Formula & Space group & Case & Method & Remark & Result & experiment \\
\hline
rhombohedral ScGa2AlO6 & #146 & +3.6% [11-20]/[1-100] shear strain & GLLB-SC & - & electron effective mass 0.41 m_0 & - \\
Mg6N2PSb & P4/mmm & -3.6% uniaxial strain along [110] & PBEsol & - & strain energy 11.86 meV atom⁻¹; tension-positive uniaxial stress -7.022 GPa & - \\
rhombohedral Co4NiSi10 & #166 & -4.5% biaxial strain parallel to (10-10) & PBE & - & density of states N(E) averaged over approximately EF ± 0.4 eV 0.284 states/eV per atom; strain energy 53.36 meV atom⁻¹; average in-plane normal stress (+ tensile, − compressive) -15.61 GPa & - \\
cubic sodium hydride & #225 & -2.4% [001] uniaxial strain & PBE+D3(BJ) & - & electron effective mass 0.47 m_0 & - \\
B1 aluminum antimonide & - & - & r2SCAN & - & ΔEf 0.0 eV/atom & AlSb (zincblende, F-43m): formation enthalpy -50.4 kJ/mol (298.15 K) \\
tetragonal ordered Zn0.5Hg0.5I2 & #115 & - & r2SCAN+rVV10 & - & volume 38 Å³ per atom & - \\
orthorhombic AlB7N8 & #44 & - & GFN1-xTB (tight binding) & doubtful: it relaxed to a cell whose proportions differ from the given one's by over 8% & volume 11 Å³ per atom & - \\
rhombohedral GaAlAsSb & #160 & - & PET-OMAD-S (machine-learned potential) & without LO-TO splitting & ω_max(Γ) 350 cm-1 & - \\
rhombohedral ordered Si0.5Sn0.5 & #166 & +1% biaxial strain parallel to (11-20) & PBEsol & without LO-TO splitting & ω_max(Γ) 436 cm-1 & - \\
hexagonal TaWCo6 & #187 & - & LDA & - & bulk modulus 323 GPa & - \\
HgZnSeTe & R3m & -2% uniaxial strain along [0001] & PW91 & - & volume 29 Å³ per atom & - \\
orthorhombic Mg2AuIn & #25 & -2% biaxial strain parallel to (010) & PBE & - & longest In bond length in the first coordination shell 3.392 Å; perpendicular strain ε⊥ along the (010) normal 1.529 % & - \\
tetragonal AuAlTeSe & #129 & - & rev-vdW-DF2 & - & lattice parameter a 3.825 Å; c-axis lattice parameter 12.79 Å; calculated density 7.640 g/cm³; nearest-neighbor distance averaged over all atoms 2.626 Å; minimum first-shell coordination distance d_min of Au 2.706 Å; longest Au bond length in the first coordination shell 2.706 Å & - \\
orthorhombic Zr3Ta3Pb4 & #38 & - & rev-vdW-DF2 & - & density of states N(E) averaged over approximately EF ± 0.2 eV 0.552 states/eV per atom & - \\
SbFeO3 & R3c & +1.5% shear strain between [11-20] and [0001] & PBE & - & net magnetic moment μ 0.0 μB/atom & - \\
trigonal NbSi5C6 & #156 & - & PET-OMat-S (machine-learned potential) & - & bulk modulus 199 GPa & - \\
trigonal GaBP2 & #156 & - & PBE & - & hole eff. mass (directional harmonic avg.) 0.318 m_0; Hill shear modulus 78.77 GPa; Hill Young's modulus EH 188.3 GPa; c11 204.5 GPa; c12 46.72 GPa & - \\
trigonal SnSi5C6 & #156 & -0.75% biaxial strain parallel to (10-10) & PET-MAD-S 1.6 (machine-learned potential) & - & strain energy 1.916 meV atom⁻¹; average in-plane normal stress (+ tensile, − compressive) -3.664 GPa & - \\
TiAl2 & Cmmm & +5.4% shear strain between [010] and [100] & r2SCAN & - & density of states N(E) averaged over approximately EF ± 0.2 eV 0.393 states/eV per atom; strain energy 12.74 meV atom⁻¹; shear component of the stress tensor 4.867 GPa & - \\
monoclinic ordered W0.25Mo0.75N & #10 & -1% [010] uniaxial strain & PBEsol & - & lattice parameter a 4.918 Å; cell length b 2.807 Å; c-axis lattice parameter 5.677 Å; calculated density 11.18 g/cm³; nearest-neighbor distance averaged over all atoms 2.157 Å; minimum first-shell coordination distance d_min of W 2.154 Å & - \\
Y2HfSiO7 & Cm & +0.5% uniaxial strain along [001] & LDA & - & electron effective mass 0.48 m_0 & - \\
tetragonal Sn2NbZrO6 & #123 & - & SevenNet-0 (machine-learned potential) & - & ΔEf -2.1 eV/atom & - \\
orthorhombic Na2Co2Si2O7 & #40 & - & PBE+U & - & lattice parameter a 13.82 Å; cell length b 9.446 Å; c-axis lattice parameter 5.156 Å & - \\
Li3Ag3I5Br & P3m1 & - & LDA & - & calculated band-gap energy 1.3 eV & - \\
tetragonal Ca2Ni6P5 & #139 & -1.5% [001] uniaxial strain & PBEsol & - & density of states N(E) averaged over approximately EF ± 0.4 eV 0.535 states/eV per atom; strain energy 1.911 meV atom⁻¹; tension-positive uniaxial stress -3.077 GPa & - \\
hexagonal LiNa2CuSe2 & #187 & - & PW91 & - & volume 21 Å³ per atom & - \\
ZrPtS4 & P2/m & +1.5% biaxial strain in the (100) plane & r2SCAN & - & hole eff. mass (directional harmonic avg.) 0.693 m_0 & - \\
orthorhombic KLaSn2O6 & #25 & - & PBE & - & electron effective mass 0.19 m_0 & - \\
orthorhombic ordered Cd0.5Zn0.5Te & #25 & +1.5% biaxial strain parallel to (001) & PBE & - & lattice parameter a 4.580 Å; cell length b 4.580 Å; c-axis lattice parameter 18.98 Å; calculated density 5.420 g/cm³; nearest-neighbor distance averaged over all atoms 2.760 Å; minimum first-shell coordination distance d_min of Te 2.712 Å & - \\
monoclinic NiTi & - & -4.5% biaxial strain parallel to (010) & PBEsol & - & volume 13 Å³ per atom & unstrained NiTi (P21/m): volume 13.73 Å³/atom (diffraction) \\
orthorhombic HfNb3N4 & #44 & - & PBE & - & volume 11 Å³ per atom & - \\
WMoS2Se2 & P-6m2 & +2% uniaxial strain along [1-100] & PBE+D3(BJ) & - & lattice parameter a 3.256 Å; c-axis lattice parameter 12.42 Å; calculated density 7.395 g/cm³; nearest-neighbor distance averaged over all atoms 2.467 Å; minimum first-shell coordination distance d_min of S 2.420 Å; longest S bond length in the first coordination shell 2.437 Å & - \\